GGA-PBEsol gives a neutral missing germanium atom in orthorhombic TlGeI3 (Pnma, orthorhombic) (40-atom cell, from the pure elements) a formation energy of 1.87 eV.
r²SCAN predicts that the (110) surface of Cs2InCrI6 (Fm-3m) (12.5 Å film) (remark: not the ground state) has a largest single-site spin moment (m_max) of 3.351 μ_B.
PET-MAD-S 1.6 (machine-learned potential) gives tetragonal WPd2 (I4/mmm, tetragonal) a compression modulus of 200 GPa.
SevenNet-0 (machine-learned potential) gives the (110) surface plane of cubic MnCu2Ga (Fm-3m, cubic) (4.1 Å film) a surface energy of 1.08 J m-2.
GGA-PBEsol predicts that tetragonal Pd4CuIn3 (P4/mmm, tetragonal) has an electronic DOS in a window of about ±0.4 eV centered on the Fermi energy of 0.345 states/eV per atom.
r²SCAN predicts that a tin-on-gallium substitution (site 1 of 5) in orthorhombic Ba2CuGa7 (C222, orthorhombic) (1 in 21) has a ΔE_sub of 0.18 eV.
HSE gives a (11-20) film of SrRh2Zn (about 11 Å thick (on the ordered crystal's own axes), with Ru for the outermost Rh) a theoretical E_g of 0.00 eV.
r²SCAN gives a molybdenum-on-zirconium substitution in orthorhombic perovskite SrZrO3 (Pnma, orthorhombic) (12.5% Mo) a theoretical widest DOS gap near the Fermi level E_F of 2.232 eV and a theoretical gap between the highest occupied and lowest unoccupied levels of 0.436 eV.
N12-SX predicts that the (010) surface plane of monoclinic Al2Si2O7 (P21/c, monoclinic) (9.3 Å film) has a theoretical smallest direct gap of 6.309 eV.
As measured, undoped InS (Pnnm) has a band gap of 1.9 eV (single crystal, 300 K, optical measurements). HSE predicts that a bismuth-on-indium substitution in orthorhombic InS (25% Bi) (remark: doubtful: it relaxed to a cell whose proportions differ from the given one's by over 8%) has a theoretical widest DOS gap near the Fermi level E_F of 1.455 eV and a theoretical gap between the highest occupied and lowest unoccupied levels of 1.455 eV.
r²SCAN gives neutral antisite copper on the aluminum sublattice (8-fold site) in tetragonal Co3CuAl4 (P4/mmm, tetragonal) (32-atom cell, from the pure elements) a formation energy of 1.81 eV.
HSE gives a silver-on-palladium substitution in delta-Pd2Al3 (P-3m1, trigonal) (8.33% Ag) an electronic DOS in a window of about ±0.4 eV centered on the Fermi energy of 0.197 states/eV per atom.
PBEsol+D3(BJ) gives tetragonal MgAg2SiS4 (I-42m, tetragonal) a theoretical widest DOS gap near the Fermi level E_F of 1.411 eV and a theoretical gap between the highest occupied and lowest unoccupied levels of 1.411 eV.
HSE gives B2 RhIn an electronic DOS in a window of about ±0.4 eV centered on the Fermi energy of 0.407 states/eV per atom.
GGA-PBEsol gives an yttrium-on-lutetium substitution (site 1 of 2) in rhombohedral LuBi3O6 (R-3, rhombohedral) (1 in 4) a length of lattice vector a of 10.11 Å, a c lattice constant of 11.14 Å, an average distance from the dopant site to its 6 nearest neighbors of 2.250 Å and a relative variation of the volume per atom of 0.455 %.
r2SCAN+rVV10 gives a neutral Pt vacancy in Ru3PtPd2Si3 (Pm) (36-atom cell) an electronic DOS in a window of about ±0.4 eV centered on the Fermi energy of 0.654 states/eV per atom.
r²SCAN gives BaSrO2 (P4/mmm) a polycrystalline shear modulus in the Voigt-Reuss-Hill approximation of 45.62 GPa, a polycrystalline Young's modulus (Hill) of 115.6 GPa, an elastic constant C11 of 142.0 GPa, an elastic constant C12 of 57.60 GPa, an elastic constant C13 of 48.61 GPa and an elastic constant C33 of 151.9 GPa.
TM predicts that monoclinic Ta2VO6 (C2/m, monoclinic) (remark: doubtful) has an effective mass of electrons of 1.52 m₀.
GGA-PBEsol predicts that the (100) surface plane of monoclinic Sc4TiO4Se4 (C2/m, monoclinic) (19.7 Å film) has an electronic DOS in a window of about ±0.2 eV centered on the Fermi energy of 0.101 states/eV per atom.
GGA-PBEsol predicts that a neutral missing indium atom in monoclinic AgInSeO5 (C2/c, monoclinic) (32-atom cell) (remark: doubtful: the moment doesn't fit the electron count, so bands are partly filled on this k-mesh) has a net spin magnetic moment per cell of 1.273 μ_B and a largest single-site spin moment (m_max) of 0.382 μ_B.
HSE gives Zn substituting for Ge in Yb2SnGe2 (P4/mbm) (1 in 12) (remark: doubtful: it includes the strain energy of another functional's geometry) a ΔE_sub of 0.47 eV.
r²SCAN gives monoclinic Y3Ru3Ga8 (C2/m, monoclinic) an electronic DOS in a window of about ±0.4 eV centered on the Fermi energy of 0.490 states/eV per atom.
HSE06+D3(BJ) predicts that an atomically thin sheet of monoclinic HfTaSe2Te2 (P2/m, monoclinic) (3 layers) (remark: doubtful) has an E_vac − E_F of 4.64 eV.
HSE predicts that tetragonal Al2SnTe (I-42d, tetragonal) has an E_f of -0.18 eV/atom.